Calculated properties

Os4Al (I4/m, tetragonal) | PBEsol | volume: 13.9 Å³/atom
TaNb2Ge2 (P4/mbm, tetragonal) | PBEsol | volume: 16.3 Å³/atom
3R-TaS2 (R3m) | rev-vdW-DF2 | volume: 19.3 Å³/atom; vs lab value: TaS2 (Fmm2): volume 35.06 Å³/atom (diffraction)
ordered InSe0.5S0.5 (P2/m, monoclinic), (1,1) superlattice | r2SCAN | volume: 26.3 Å³/atom
NbNiPt (Pmmn), 2 + 2 superlattice | r2SCAN | volume: 14.4 Å³/atom
tetragonal YC2 (I4/mmm) | LDA | volume: 13.0 Å³/atom; vs lab value: volume 13.95 Å³/atom (diffraction)
CaCdO2 (P4/nmm), 2 + 2 superlattice | r2SCAN | volume: 13.4 Å³/atom
Nb2Pd (I4/mcm, tetragonal) | r2SCAN | volume: 17.4 Å³/atom